ilmenite-type zinc metagermanate
functional: PBEsol
shear modulus (VRH average): 55.53 GPa
Young's modulus E in the Hill approximation: 151.4 GPa
C11: 357.1 GPa
C12: 161.1 GPa
C13: 100.5 GPa

ZrMoSi4 in F222
functional: MACE-MPA-0 (machine-learned potential)
shear modulus (VRH average): 103.5 GPa
Young's modulus E in the Hill approximation: 260.4 GPa

ScWSiGe in Pmc2$_{1}$
functional: SevenNet-l3i5 (machine-learned potential)
remark: doubtful: it relaxed to a cell whose proportions differ from the given one's by over 8%
shear modulus (VRH average): 52.10 GPa
Young's modulus E in the Hill approximation: 141.0 GPa

ordered Sn$_{0.5}$Si$_{0.5}$O$_{2}$ in I$\bar{4}$
functional: PBEsol
shear modulus (VRH average): 12.71 GPa
Young's modulus E in the Hill approximation: 31.21 GPa
C11: 45.76 GPa
C12: -6.24 GPa
C13: 15.35 GPa

hexagonal-diamond Ge in P63/mmc
functional: PBE
shear modulus (VRH average): 43.37 GPa
Young's modulus E in the Hill approximation: 104.9 GPa
C11: 123.1 GPa
C12: 29.74 GPa
C13: 23.90 GPa
C33: 141.9 GPa
observed: Ge (Fd-3m): shear modulus 54.5 GPa (isotropic aggregate from single-crystal elastic constants), Young's modulus 131.6 GPa (isotropic aggregate from single-crystal data)

MoTiN2 in P-6m2
functional: PET-MAD-S 1.6 (machine-learned potential)
shear modulus (VRH average): 171.6 GPa
Young's modulus E in the Hill approximation: 414.6 GPa
C11: 470.2 GPa
C12: 157.7 GPa
C13: 91.34 GPa
C33: 508.0 GPa

SnGeSi$_{2}$O$_{8}$ in Pm
functional: MACE-MPA-0 (machine-learned potential)
shear modulus (VRH average): 140.2 GPa
Young's modulus E in the Hill approximation: 349.2 GPa
Poisson's ratio (Voigt–Reuss–Hill average): 0.245
longitudinal sound velocity v$_{l}$ (polycrystalline): 8.735 km/s
polycrystalline shear wave velocity: 5.076 km/s
θ$_{D}$^el: 790.4 K

BaSrZrSnO$_{6}$ in P4/nmm
functional: MACE-MPA-0 (machine-learned potential)
shear modulus (VRH average): 83.48 GPa
Young's modulus E in the Hill approximation: 209.4 GPa
maximum zone-centre phonon frequency ω$_{max}$ of the modelled cell: 783.3 cm^-1
total energy with respect to the F$\bar{4}$3m-ordered phase: 23.60 meV atom⁻¹
Poisson's ratio (Voigt–Reuss–Hill average): 0.254
longitudinal sound velocity v$_{l}$ (polycrystalline): 6.498 km/s

Hf2TiWSi8 in C222
functional: PET-OMAD-S (machine-learned potential)
shear modulus (VRH average): 108.0 GPa
Young's modulus E in the Hill approximation: 262.1 GPa

BAlAsBi in R3m
functional: PBEsol
shear modulus (VRH average): 46.17 GPa
Young's modulus E in the Hill approximation: 114.4 GPa
C11: 143.7 GPa
C12: 39.30 GPa
C13: 31.34 GPa

lithium tantalate in R$\bar{3}$c
functional: PBEsol
shear modulus (VRH average): 103.3 GPa
Young's modulus E in the Hill approximation: 254.3 GPa
C11: 293.4 GPa
C12: 66.55 GPa
C13: 104.2 GPa
observed: LiTaO3 (R3c): Young's modulus 200 GPa (approximate value); LiTaO3 (trigonal, R3c): shear modulus 92.02 GPa (298 K, Hill average of measured adiabatic single-crystal elastic constants)

diamond cubic silicon in Fd$\bar{3}$m
functional: r2SCAN
shear modulus (VRH average): 69.36 GPa
Young's modulus E in the Hill approximation: 168.3 GPa
C11: 169.2 GPa
C12: 62.16 GPa
C44: 82.50 GPa
observed: shear modulus 66.6 GPa (isotropic aggregate from single-crystal data), Young's modulus 169 GPa (single crystal, bulk crystal), C11 165.77 GPa (diamond structure, 298 K), C12 63.9 GPa (diamond, 300 K), C44 79.6 GPa (diamond, single crystal, pure)

CoNi4Si10 in I4/mmm
functional: SevenNet-l3i5 (machine-learned potential)
shear modulus (VRH average): 23.55 GPa
Young's modulus E in the Hill approximation: 67.38 GPa
C11: 198.2 GPa
C12: 133.7 GPa
C13: 151.3 GPa
C33: 179.5 GPa

aluminum antimonide in F$\bar{4}$3m
functional: optB88-vdW
shear modulus (VRH average): 28.78 GPa
Young's modulus E in the Hill approximation: 72.20 GPa
C11: 75.27 GPa
C12: 35.80 GPa
C44: 37.07 GPa
observed: shear modulus 31.9 GPa, Young's modulus 83 GPa (polycrystal, 298 K), C11 89.4 GPa (cubic ZnS structure), C12 44.27 GPa (single crystal, 300 K), C44 41.5 GPa (single crystal, 298 K, adiabatic)

perovskite KZnF3 in Pm-3m
functional: PBEsol
shear modulus (VRH average): 37.81 GPa
Young's modulus E in the Hill approximation: 98.47 GPa
C11: 141.4 GPa
C12: 53.80 GPa
C44: 34.28 GPa
observed: shear modulus 39.2 GPa (Voigt average of measured elastic constants), C11 134.5 GPa, C12 52.7 GPa, C44 38.1 GPa

MgTiCo6C2 (magnesium titanium cobalt carbide) in P4/mmm
functional: r2SCAN
shear modulus (VRH average): 108.3 GPa
Young's modulus E in the Hill approximation: 281.7 GPa
C11: 437.5 GPa
C12: 135.9 GPa
C13: 144.2 GPa
C33: 402.4 GPa